* anti-NiAs-type NbN: RPBE volume 11.1 Å³/atom; vs experimental value: volume 10.55 Å³/atom (diffraction)
* CsLi6BiO6 (space group R-3m): MACE-MPA-0 (machine-learned potential) volume 11.8 Å³/atom
* zinc blende Si0.5Ge0.5 (space group F-43m): GGA-PBE volume 21.9 Å³/atom
* bcc Ta, pressurized to 8 GPa: GGA-PBEsol volume 17.1 Å³/atom; vs experimental value: Ta (Im-3m) at ambient pressure: volume 18.01 Å³/atom (diffraction)
* LaIn3Si2 (space group P6/mmm): GGA-PBEsol volume 23.5 Å³/atom
* ordered Sc0.5In0.5N (space group Cmmm): rev-vdW-DF2 volume 12.3 Å³/atom
* NaLa2FeO6 (space group R-3): GGA-PBEsol volume 12.1 Å³/atom
* ZrCuInBi (space group P4/nmm), -1% biaxial strain in the (001) plane: MACE-MPA-0 (machine-learned potential) volume 21.4 Å³/atom
* Ir2NiCuAl4 (space group Cmmm), +2.4% [010] uniaxial strain: GGA-PBEsol volume 13.0 Å³/atom
* ordered Hf0.5Ti0.5Ga2 (space group Pmmm): GGA-PBE volume 17.2 Å³/atom
* NiAs-type PtSn: DFT-LDA volume 19.8 Å³/atom; vs experimental value: volume 19.81 Å³/atom (diffraction)
* ZnS (space group P3121): BLYP volume 17.7 Å³/atom; vs experimental value: ZnS (8-layer polytype, P63mc): volume 19.71 Å³/atom (diffraction)
* TiHfO4 (space group F-43m): r2SCAN meta-GGA volume 27.0 Å³/atom
* ordered Ga0.875Al0.125N (space group P3m1), +2% biaxial strain parallel to (0001): GGA-PBEsol volume 11.6 Å³/atom
* W4GaS8 (space group F-43m): PET-OMAD-S (machine-learned potential) volume 17.4 Å³/atom
* Hf3TiAl2C2 (space group P3m1), +1.5% biaxial strain parallel to (10-10): r2SCAN meta-GGA volume 16.2 Å³/atom
* Hf2Si (space group I4/mcm): GGA-PBEsol volume 18.1 Å³/atom
* ordered Sn0.125Ge0.125Si0.75 (space group R3m): GGA-PBE volume 22.5 Å³/atom
* ordered In0.5Ga0.5Se (space group P3m1): PBEsol+D3(BJ) volume 25.3 Å³/atom
* ScGaN2 (space group Imma): PET-OMAD-S (machine-learned potential) volume 10.4 Å³/atom
* ordered GaTe0.25Se0.75 (space group P2/m), +4.5% biaxial strain parallel to (001): PET-MAD-S 1.6+D3(BJ) (machine-learned potential) volume 27.6 Å³/atom
* 8H-SiC (space group P63mc), +0.8% biaxial strain in the (10-10) plane: GGA-PBEsol volume 10.5 Å³/atom; vs experimental value: unstrained SiC (8-layer polytype, P63mc): volume 10.34 Å³/atom (diffraction)
* CaAl2HfO6 (space group P4/mmm): revPBE volume 10.2 Å³/atom
* ScInO3 (space group R-3): WC volume 12.3 Å³/atom
* Pb3Sn2TiO9 (space group Pm), -0.8% biaxial strain parallel to (001): GGA-PBEsol volume 13.3 Å³/atom
* cubic CsPbF3 (space group Pm-3m), +1.5% biaxial strain parallel to (001): PBE+D3 volume 23.8 Å³/atom; vs experimental value: unstrained CsPbF3 (Pm-3m): volume 22.12 Å³/atom (diffraction)
* NiCuAl (space group P3m1): GGA-PBEsol volume 12.0 Å³/atom
* Be (space group P63/mmc): GGA-PBEsol volume 7.9 Å³/atom; vs experimental value: volume 8.11 Å³/atom (diffraction)
* beta-Bi2O3: GGA-PBE volume 19.3 Å³/atom; vs experimental value: volume 16.91 Å³/atom (diffraction)
* HfZrO4 (space group C2/m), C2/m order with 75% unlike pairs: PET-OMAD-S (machine-learned potential) volume 14.0 Å³/atom
* NbVW2 (space group P2/m), +2.4% [010] uniaxial strain: GGA-PBE volume 16.0 Å³/atom
* B2NP (space group R3m): optB88-vdW volume 8.9 Å³/atom